GFN1-xTB (tight binding) run on GeSi4C5 (R3m, rhombohedral) finished: calculated direct gap Eg,dir = 2.836 eV
r2SCAN0+D4 run on Ga5P3As2 (R3m, rhombohedral) finished: calculated band gap = 2.66 eV; vs experimental value: GaAs0.4P0.6 (alloy, F-43m): band gap = 2.1 eV (300 K)
LDA run on Ga2TeSe (P3m1), P3m1 order with 10% unlike pairs (remark: doubtful: it includes the strain energy of another functional's geometry) finished: E_rel (reference: P3m1 ordering, 40% unlike pairs) = 0.514 meV atom⁻¹
PBE run on Mn-Ni-Ga compound Mn3Ni9Ga4 (P4/mmm, tetragonal), ε_biax = -1.6% in the (001) plane finished: cell length a = 5.285 Å, c lattice constant = 6.837 Å, theoretical density = 8.450 g/cm^3, mean nearest-neighbour (NN) spacing = 2.522 Å, smallest first-neighbour distance of gallium = 2.521 Å, longest Ga–neighbour distance in the first coordination sphere = 2.643 Å
HSE06@PBE run on MgZn2S2Se (P3m1, trigonal) finished: calculated band gap = 2.66 eV
PBEsol run on MnCrAsCl (P3m1), at 4 GPa finished: net magnetic moment μ = 1.72 μ_B/atom
PBEsol run on FeNiB (Ima2), +2.4% biaxial strain in the (001) plane finished: DOS within ~0.2 eV of EF = 0.766 states/eV per atom, spin polarization P close to the Fermi level = -34.02 %, largest on-site spin moment = 1.894 μ_B, average in-plane stress (tensile positive) = 8.747 GPa
PBEsol run on TaB (tantalum boride) (Fm-3m, cubic), in the TaC lattice finished: DOS within ~0.2 eV of EF = 0.172 states/eV per atom, average vF = 6.908 10⁵ m/s
MACE-MPA-0 (machine-learned potential) run on NaLaTi2O6 (sodium lanthanum titanium oxide) (P4/mmm, tetragonal) finished: bulk modulus B = 189 GPa
HSE06@PBE run on GaAlN2 (gallium aluminum nitride) (P3m1, trigonal) finished: calculated direct gap Eg,dir = 4.101 eV
PBE+D3(BJ) run on SnZrNb2S8 (P3m1), +1.6% biaxial strain in the (0001) plane finished: lattice strain perpendicular to the (0001) planes = -0.752 %
SCAN run on WHfS2Se2 (P3m1, trigonal) finished: DOS within ~0.2 eV of EF = 0.146 states/eV per atom
LDA run on YLiS2O8 (Amm2, orthorhombic) finished: calculated direct gap Eg,dir = 5.160 eV
MACE-MPA-0+D3(BJ) (machine-learned potential) run on Be3Cd2Zn2S7 (beryllium cadmium zinc sulfide) (R3m, rhombohedral) (remark: without LO-TO splitting) finished: top zone-centre optical mode = 605 cm⁻¹
PBEsol run on HfSnS4 (hafnium tin sulfide) (P-3m1, trigonal), at 0.5 GPa finished: orientationally averaged effective hole mass (harmonic average) = 0.641 m0
PET-OMat-S (machine-learned potential) run on In6AlP5As2 (R3m, rhombohedral), (0001) plane strained biaxially by +3%, remaining dimensions unchanged finished: total energy per atom referenced to zero strain = 19.25 meV atom⁻¹, average in-plane stress (tensile positive) = 3.640 GPa